compound  symmetry  system  method  volume [Å3/atom]  experiment
CaZr(BO3)2  P63/m  -  r2SCAN meta-GGA  12  -
CaBi2Te2S2  R-3m  -  rev-vdW-DF2  30  -
Cr$_{2}$Be$_{3}$Ga  R$\bar{3}$m, No. 166  nonmagnetic calculation  r2SCAN meta-GGA  10  -
Fe$_{3}$Pt  P6$_{3}$/mmc, No. 194  -  r2SCAN meta-GGA  13  Fe3Pt (Pm-3m): volume 12.97 Å³/atom (diffraction)